AsPTe$_3$ (C2/m, #12) by PET-OMAD-S+D3(BJ) (machine-learned potential) => Voigt–Reuss–Hill shear modulus 24.12 GPa, aggregate Young's modulus Y (VRH) 63.73 GPa, ν$_H$ 0.321
Mg3Zn3S4Se2 (P3m1), -2% uniaxial strain along [1-100] by HSE06 hybrid DFT => a 3.934 Å, c lattice constant 19.62 Å, volumetric mass density 3.457 g/cm³, average distance from each atom to its closest neighbor 2.398 Å, d$_{min}$(S–first shell) 2.344 Å, maximum first-shell bond length around sulfur 2.457 Å
LiAlTe2 (I-42d) by GGA-PBEsol => min. optical phonon freq. at Γ (imag. as negative) 45.39 cm-1, average ε$_∞$ 6.302, zero-frequency electronic refractive index (directional average) 2.510, optical anisotropy Δn (n$_e$ − n$_o$) 0.066
Sr$_2$Ag$_2$SeTeF$_2$ (Cmm2, #35) by r2SCAN meta-GGA => average electron effective mass 0.28 m_0
orthorhombic HgO, under biaxial strain of -2.4% in the (010) plane, other dimensions fixed by r2SCAN+D3(BJ) (remark: doubtful) => direction-averaged hole mass m$_h$ (harmonic mean) 1.161 m_0
NpBi (Fm-3m) by PBEsol+SOC => maximum local spin moment 3.463 μB, magnitude of the largest atomic orbital magnetic moment 4.159 μB [measured: ordered moment 2.48 μB (for Np, neutron diffraction)]
NbRu$_4$Mo$_5$ (P4/mmm, #123) by GGA-PBEsol => atomic volume 15.0 Å³/atom
Ag$_6$Si (R$\bar{3}$m, #166) by DFT-LDA => near-Fermi-level density of states (DOS, window half-width ≈ 0.2 eV) 0.263 states/eV per atom
Au$_8$Ag (I4/mmm, #139) by PET-OMAD-S (machine-learned potential) => incompressibility 153 GPa
BeZn$_3$S$_3$Se (Cm, #8) by GGA-PBEsol => v$_t$ (polycrystal) 2.939 km/s, Debye temperature from elastic constants 368.3 K
TaW$_2$ (P6$_3$/mmc, #194) by GGA-PBEsol => near-Fermi-level density of states (DOS, window half-width ≈ 0.4 eV) 0.841 states/eV per atom
AuCl$_3$ (P2$_1$/c, #14), applied [001]–[010] shear of +4.5% by r2SCAN+D3(BJ) => median photon energy of the optical transitions 4.519 eV, strain energy E$_s$ 2.091 meV per atom, shear stress τ 0.570 GPa